DFT results

compound	symmetry	case	functional	remark	calculated smallest valence-to-conduction band gap at the same k-point [eV]	measured
ordered W₀.₅Mo₀.₅S₂	#8	-	HSE06@PBE	-	2.117	W0.5Mo0.5S2 (alloy, P63/mmc): smallest direct gap 1.85 eV (photoluminescence)
ordered Cd₀.₅Zn₀.₅Te	#122	(110) face, film thickness 11.1 Å	PBE+D3(BJ)	-	1.556	-
zinc-blende BP	F-43m	(110) surface, 8.0 Å film	HSE06	-	2.033	BP (F-43m): smallest direct gap 4.25 eV (film, photo- and electroreflectance)
InGaAsSb	Pmm2	(100) surface, 6.6 Å film	PBE	-	0.355	-
Cs2O6BrCl	Cm	-	HSE06@PBE	-	5.614	-
orthorhombic germanium monoselenide	-	two-dimensional structure, 4L	HSE06@PBE	-	1.522	GeSe (Pnma): smallest direct gap 1.52 eV (nanostructure, 4 layers, diffuse reflectance)
3C-SiC	F-43m	-	RPBE	-	4.605	smallest direct gap 6.0 eV (cubic, 300 K)
sellaite (magnesium difluoride)	-	(001) face, film thickness 7.6 Å	r²SCAN	-	6.880	bulk MgF2 (P42/mnm): band gap 12.4 eV (reflectance)
diamond cubic elemental silicon	-	-	HSE06@PBE	-	3.282	smallest direct gap 3.4 eV (300 K)
MgSc₂GeO₆	#14	(010) face, film thickness 10.6 Å	HSE06	-	4.633	-
caesium hexachlorogermanate	#225	(111) face, film thickness 17.7 Å	HSE06	-	3.634	-
SnO2	P-3m1	sheet, 3 layers	LDA	-	2.185	bulk SnO2 (rutile, P42/mnm): band gap 3.7 eV
AlVO4	I-4m2	-	HSE06	-	1.811	-
wurtzite aluminium nitride	#186	(101̄0) face, film thickness 8.1 Å	optB86b-vdW	-	2.599	bulk AlN (P63mc): band gap 6.28 eV
GaSb	-	(110) film, about 13 Å thick	HSE06@PBE	-	0.999	-
MoSTe	#164	two-dimensional structure, 4L	PBEsol	doubtful: the gap is so narrow that the bands may be crossed or inverted	1.288	-
zinc-blende ZnTe	-	(110) face, film thickness 13.0 Å	PBE0@PBE	-	3.287	bulk ZnTe (F-43m): band gap 2.3 eV (bulk)
SnPtSe₄	#12	two-dimensional structure, thickness 1 layer	optB88-vdW	-	1.219	-
BiSbTe₃	#12	two-dimensional structure, 2L	HSE06	-	0.768	-
MgZn₂Se₃	#156	(112̄0) face, film thickness 6.1 Å	r²SCAN	-	2.705	-
GaAl3P3As	R3m	(11-20) surface, 3.9 Å film	LDA	-	2.122	-
ordered Hf₀.₅Zr₀.₅O₂	#7	-	PBEsol	-	4.273	-
scheelite zirconium orthogermanate	-	-	optB88-vdW	-	3.973	-
ordered Mg₀.₅Cd₀.₅S	#160	-	r²SCAN	-	2.419	-